Calculated properties

1. NbPdSi (Pnma): r2SCAN+rVV10 volume per atom 14.9 Å^3/atom
2. RuPdAl2 (Fm-3m): GGA-PBEsol volume per atom 13.4 Å^3/atom
3. WNiB2 (Pnma): r²SCAN volume per atom 9.1 Å^3/atom
4. KMgBi (P4/nmm): HSE volume per atom 33.7 Å^3/atom
5. LaAuAl3 (I4mm): r²SCAN volume per atom 20.8 Å^3/atom
6. Lu2(CN2)Br4 (C2/m): r2SCAN+D4 volume per atom 25.5 Å^3/atom
7. RaThTe4 (P21): r2SCAN+rVV10 volume per atom 34.8 Å^3/atom
8. NaSrCoH4 (I-4m2): r²SCAN volume per atom 13.0 Å^3/atom
9. Mg4ScO4N (Pmmn): r²SCAN volume per atom 9.8 Å^3/atom
10. Tl2Cu2SiS4 (Ibam): r2SCAN+rVV10 volume per atom 20.7 Å^3/atom
11. L21 Pd2ZrIn: r²SCAN volume per atom 17.8 Å^3/atom
12. strontium orthogermanate (Pna21): r²SCAN volume per atom 15.1 Å^3/atom
13. K2LiAlH3F3 (R-3m): r2SCAN+rVV10 volume per atom 12.0 Å^3/atom
14. PdCuZn2 (Fm-3m): GGA-PBEsol volume per atom 13.1 Å^3/atom
15. uranium trioxide (Pm-3m): r²SCAN volume per atom 17.7 Å^3/atom; vs measured: volume 18.06 Å³/atom (diffraction)
16. antimony telluroiodide (P3m1): r2SCAN+rVV10 volume per atom 36.4 Å^3/atom; vs measured: SbTeI (C2/m): volume 34.63 Å³/atom (diffraction)